Within LDA, a 2D sheet of CaMgSbI (R3̄m) (2 ML) is found to have a conduction-band effective mass of 0.27 m_e.

Within r2SCAN, the (010) surface of Y₆RhZn₅ (Cmmm) (22.2 Å slab) is found to have a surface energy σ of 1.20 J/m².

Within r2SCAN+rVV10, a 2D sheet of TaWReS₆ is found to have an E_vac − E_CBM of 4.52 eV.

Within r2SCAN+SOC, a neutral N vacancy (next to 3 Ge and 1 Hf) in HfGe5N8 (R-3m) (28-atom cell, from the pure elements) is found to have a ΔEf of 1.73 eV.

LaCuHf₂N₄ (Cmcm) was studied in r2SCAN, where its V/N equals 12.7 Å3/atom.

Within r2SCAN, the (112̄0) surface of Hf₂PtNiSi₂ (R3m) (4.2 Å slab) is found to have an average nearest-neighbor distance of 2.417 Å, a vertical distance between the film's topmost and bottommost nuclei of 2.188 Å and a minimum atomic pair distance r_min of 2.331 Å.

Within r2SCAN+SOC, an antimony dopant on a bismuth site in La₄Bi₂AsN₂ (C2/m) (1 out of 6) is found to have a near-Fermi-level density of states (DOS, window half-width ≈ 0.4 eV) of 0.253 states/eV per atom.

Within HSE06, the (001) surface of V₄Al₅ (I4/mmm) (5.3 Å slab) is found to have a near-Fermi-level density of states (DOS, window half-width ≈ 0.2 eV) of 0.717 states/eV per atom.

A fluorine dopant on an oxygen site (site 2 of 3) in AgInSe₂O₈ (C2/m) (1 out of 32) was studied in RS-DDH, where its computed energy of the lowest unoccupied state relative to the highest occupied state equals 2.866 eV, its total spin magnetic moment of the cell equals 1 μ_B and its maximum site-projected spin moment equals 0.476 μ_B.

Within BEEF-vdW, PbSiGe₃O₉ (P6̄c2) (remark: doubtful: it includes the strain energy of another functional's geometry) is found to have a formation energy per atom of -1.78 eV/atom.

Within HSE06, a chlorine dopant on a selenium site (site 1 of 2) in MgAg₂SiSSe₃ (Cm) (1 out of 12) is found to have a substitution energy E_sub of 0.49 eV.

Within PBEsol, neutral antisite silver on the aluminum sublattice (next to 2 Ag, 6 Al and 4 Cu) in Ag₂CuAl₂ (Imm2) (calculated in a cell of 35 atoms) is found to have a near-Fermi-level density of states (DOS, window half-width ≈ 0.4 eV) of 0.289 states/eV per atom.

Within SevenNet-0 (machine-learned potential), an iodine dopant on a sulfur site (site 4 of 4) in 6R-tantalum disulfide (1 out of 16) (remark: doubtful: it includes the strain energy of another functional's geometry) is found to have a substitution energy E_sub of 0.58 eV.

Experiment gives CuCNS (R3m) a band gap of 3.6 eV (beta, hexagonal (rhombohedral), powder, UV-visible absorption). Within HISS, 3R β-CuCNS (R3m) is found to have a computed maximum bandgap in the neighbourhood of the Fermi energy of 4.060 eV and a computed energy of the lowest unoccupied state relative to the highest occupied state of 4.060 eV.

A neutral cobalt vacancy in Mo₆CoPt (P4/mmm) (32-atom cell, μi = μi(pure element)) was studied in r2SCAN, where its ΔEf equals 1.57 eV.

Within HSE06, the (110) surface of Y₄AlSe₂ (Cmcm) (7.6 Å slab) is found to have a near-Fermi-level density of states (DOS, window half-width ≈ 0.2 eV) of 0.503 states/eV per atom.

Within HSE06, the (112̄0) surface of NiAuSnSb (P3m1) (6.2 Å slab) (remark: doubtful: it includes the strain energy of another functional's geometry) is found to have a surface energy σ of 0.88 J/m².

Within HSE06, the (0001) surface of IrZn₂Ge (P6₃/mmc) (8.2 Å slab) is found to have a computed VBM–CBM gap of 0.00 eV.

Pd₃Zn₂O₈ (C2/m) was studied in PBEsol, where its hole effective mass mh* harmonically averaged over directions equals 2.664 m_e, its Voigt–Reuss–Hill shear modulus equals 27.93 GPa, its Hill Young's modulus EH equals 78.67 GPa, its ν_VRH equals 0.408 and its aggregate compressional wave velocity VP equals 5.226 km/s.

Within HSE06, the (112̄0) surface of Ta₂VC₂ (R3̄m) (4.6 Å slab) is found to have a work function of 3.64 eV.

Within HSE06, TaW₂MoAs₆ (Cm) is found to have a near-Fermi-level density of states (DOS, window half-width ≈ 0.4 eV) of 0.317 states/eV per atom.

Within BEEF-vdW, a (110)-oriented slab of TiV₅ (~14 Å thick ({211} of the parent cubic lattice), outermost V replaced by Nb) is found to have a work function of 3.88 eV.

A neutral hafnium vacancy in HfPt₂NiSi₄ (Pm) (32-atom cell, μi = μi(pure element)) was studied in r2SCAN, where its ΔEf equals 1.96 eV.

A (110)-oriented slab of IrCoAl₂ (t ≈ 10 Å, outermost Al atoms replaced with Ge) was studied in PBEsol, where its computed VBM–CBM gap equals 0.00 eV.